According to PET-OMat-S (machine-learned potential), B2 MgAu in Pm-3m (-0.8% uniaxial strain along [001]) (remark: without LO-TO splitting) has a maximum zone-center phonon frequency (no LO-TO splitting) of 189 cm-1.
At the HSE06@PBE level, boron nitride (BN) in F-43m, No. 216 (-1% (111) biaxial strain) shows a calculated lowest direct band-gap energy E_dir of 10.43 eV. Experiment gives BN (hexagonal (h-BN), P63/mmc) a smallest direct gap of 6.45 eV (film, doped, 300 K, photocurrent excitation spectroscopy).
At the PET-OMAD-S (machine-learned potential) level, SSc4Se3 in Pm-3m, No. 221 shows a mean atomic volume of 19 Å³/atom.
According to PBEsol on HSE06 bands with spin–orbit coupling, zinc oxide (ZnO) (-2.25% (0001) biaxial strain) has a direction-averaged μ_e at 300 K of 308.8 cm²/(V s), a mean μ_e in the strained plane at 300 K of 316.6 cm²/(V s) and an out-of-plane component of the electron mobility μ_n under in-plane strain (300 K) of 293.3 cm²/(V s). When unstrained ZnO (adamantine, P63mc) is measured, the electron mobility is 200 cm²/(V s) (300 K, Hall mobility).
At the WC level, half-Heusler yttrium platinum antimonide (at 0.5 GPa) shows a calculated band-gap energy of 0.4 eV. In experiments on YPtSb (F-43m) at ambient pressure, the band gap is 0.16 eV (high-temperature resistivity).
According to GGA-PBEsol, InAlN2 (indium aluminum nitride) in R-3m, No. 166 has a shear modulus (VRH average) of 134.7 GPa, an isotropic Young's modulus in the Voigt–Reuss–Hill (VRH) scheme of 334.2 GPa, an elastic stiffness c11 of 411.4 GPa, an elastic stiffness c12 of 133.4 GPa and an elastic stiffness c13 of 93.28 GPa.
At the GGA-PBEsol level, Ti2AlC MAX phase in P63/mmc (on the lattice of Ti2GaC) shows a phonon-limited basal-plane resistivity at 300 K of 7.938 μΩ cm, a phonon-induced electrical resistivity in the c direction at 300 K of 29.13 μΩ cm, a dimensionless electron–phonon coupling λ_el-ph of 0.150 and an electronic MFP λ_e (T = 300 K) of 16.32 nm. As measured, unstrained Ti2AlC (P63/mmc) has a resistivity of 23 μΩ cm (300 K) and a resistivity of 22.7 μΩ cm (ceramic).
According to GGA-PBEsol, Hf2VB6 (hafnium vanadium boride) in R-3m, No. 166 has a mean atomic volume of 9 Å³/atom.
According to GGA-PBEsol, nickeline (nickel arsenide) (+2% (0001) biaxial strain) has a resistivity–mean free path product in the basal plane of 7.660 10⁻¹⁶ Ω m², a product of resistivity and electron mean free path along the c direction of 8.329 10⁻¹⁶ Ω m², a ΔE vs. the undeformed cell of 8.059 meV/atom and a mean in-plane stress (negative in compression) of 4.534 GPa.
According to LDA, D022-Ga3Ti in I4/mmm, No. 139 (+1% (001) biaxial strain) has a mean atomic volume of 15 Å³/atom. Measurements on unstrained Ga3Ti (I4/mmm) find a volume of 15.67 Å³/atom (diffraction).
At the GGA-PBE level, ZnTe in F-43m shows a mean atomic volume of 30 Å³/atom. Experiment gives it a volume of 28.22 Å³/atom (diffraction).
At the GGA-PBEsol level, chalcopyrite silver indium selenide in I-42d, No. 122 shows a shear modulus (VRH average) of 14.30 GPa, an isotropic Young's modulus in the Voigt–Reuss–Hill (VRH) scheme of 39.42 GPa, an elastic stiffness c11 of 65.60 GPa, an elastic stiffness c12 of 48.73 GPa, an elastic stiffness c13 of 48.32 GPa and an elastic stiffness c33 of 64.54 GPa.
At the GGA-PBEsol level, the W-Cu compound W3Cu in Pm-3m, No. 221 shows a bulk resistivity at room temperature of 12 μΩ cm.
At the LDA level, GaGeHSr in P3m1, No. 156 shows a mean atomic volume of 18 Å³/atom.
At the r²SCAN level, L12 Ag3Mg in Pm-3m, No. 221 ((001) in-plane biaxial strain of -2.4%, no out-of-plane cell relaxation) shows an electronic DOS in a window of about ±0.2 eV centered on the Fermi energy of 0.260 states/eV per atom, a Fermi velocity averaged over the Fermi surface of 13.12 10⁵ m/s, an orientationally averaged unscreened plasma frequency of 9.003 eV, an intraband plasma frequency ω_p (E ∥ ab) of 8.942 eV, an unscreened plasma frequency along c of 9.122 eV and an orientationally averaged ρλ figure of merit of 8.537 10⁻¹⁶ Ω m².
At the PET-OMat-S (machine-learned potential) level, dibarium nitride (Ba2N) in R-3m, No. 166 (at 1 GPa) shows a mean atomic volume of 33 Å³/atom. Experimentally, Ba2N (R-3m) at ambient pressure has a volume of 35.03 Å³/atom (293 K, diffraction).